Pb4SnTe5 (C2/m) by PET-MAD-S 1.6 (machine-learned potential) (remark: without LO-TO splitting) -> highest Γ-point phonon frequency 104 1/cm
trigonal InAl2AsSb2 (P3m1, trigonal) by BEEF-vdW (remark: without LO-TO splitting) -> highest Γ-point phonon frequency 316 1/cm
YGaN2 (P2/m) by r2SCAN (remark: without LO-TO splitting) -> highest Γ-point phonon frequency 726 1/cm
rhombohedral CdHg6S7 (R3m, rhombohedral) by Stillinger-Weber (force field) (remark: without LO-TO splitting) -> highest Γ-point phonon frequency 367 1/cm
tetragonal Cd2SnSiAs4 (I-42m, tetragonal), under uniaxial strain of +1.2% in the [100] direction by MACE-MPA-0 (machine-learned potential) (remark: without LO-TO splitting) -> highest Γ-point phonon frequency 326 1/cm
trigonal PbMg3SeTe3 (P3m1, trigonal), in the unit cell of HgMg3SeTe3 by PET-MAD-S 1.6 (machine-learned potential) (remark: without LO-TO splitting) -> highest Γ-point phonon frequency 314 1/cm
MgPbCdCuTe4 (P2/m) by HSE06 (remark: without LO-TO splitting) -> highest Γ-point phonon frequency 300 1/cm
rutile TiO2 by GFN1-xTB (tight binding) (remark: without LO-TO splitting) -> highest Γ-point phonon frequency 668 1/cm; vs observed: highest zone-centre phonon 828 cm⁻¹ (300 K, polarised Raman)